Calculated properties

With DD-r2SCANH, we obtain for hafnium orthosilicate [I4̄m2] a theoretical E_gap of 9.02 eV. Experimentally, HfSiO4 (amorphous) has a band gap of 6.0 eV.
With HSEsol, we obtain for Hf1 Se4 Ti1 [P2/m] a theoretical E_gap of 0.39 eV.
With HSE12s, we obtain for fct iron platinum (+3% uniaxial deformation along [100]) a theoretical E_gap of 0.00 eV.
With TASK, we obtain for In3 Na1 P2 Te2 [P4̄m2] a theoretical E_gap of 1.55 eV.
Calculations on Ca1 Cr1 O1 Se1 [Pmn2₁] with HISS (remark: doubtful) yield a theoretical E_gap of 2.38 eV.
Calculations on α-quartz GeO2 [P3121] (+0.8% uniaxial strain along [1-100]) with HSE12s yield a theoretical E_gap of 5.90 eV. When unstrained GeO2 (hexagonal, quartz type, P3121) is measured, the band gap is 6.6 eV.
With PBEsol+DMFT, we obtain for Ti2WAl3 [P2/m] a theoretical E_gap of 0.00 eV.
Calculations on CaOBr [C2/m] with rVV10 yield a theoretical E_gap of 2.41 eV.
Calculations on hcp elemental silver [P6₃/mmc] (-1% equibiaxial strain in (112̄0)) with HSEsol yield a theoretical E_gap of 0.00 eV. When unstrained Ag (Fm-3m) is measured, the band gap is 0 eV (a metal, no gap).
With PBEsol+SOC, we obtain for RhPt3Zn4 [P4/mmm] a theoretical E_gap of 0.00 eV.
Calculations on Ag1 Ni2 Pd1 Sn2 [Cmmm] (+1.6% equibiaxial strain in (100)) with HSE06 yield a theoretical E_gap of 0.00 eV.
Calculations on Ag1 Lu2 Zr2 [I4/mmm] with HSE06 yield a theoretical E_gap of 0.00 eV.
With HSEsol, we obtain for infinite-layer SrCuO₂ [P4/mmm] (+0.75% uniaxial deformation along [100]) a theoretical E_gap of 0.00 eV. Measurements on unstrained SrCuO2 (phase not stated) find an optical gap of 1.8 eV (charge-transfer gap).
With r²SCAN, we obtain for BaAuAgGe2 [I-4m2] a theoretical E_gap of 0.00 eV.
Calculations on Br1 Ca2 Cl1 O2 [C2/m] with HSE06+D3(BJ) yield a theoretical E_gap of 5.23 eV.
Calculations on wurtzite InP [P63mc] (-2.4% biaxial strain in the (11-20) plane) with HSE06 yield a theoretical E_gap of 1.58 eV. As measured, InP (P63mc) has a band gap of 1.42 eV (nanostructure, 300 K, photoluminescence).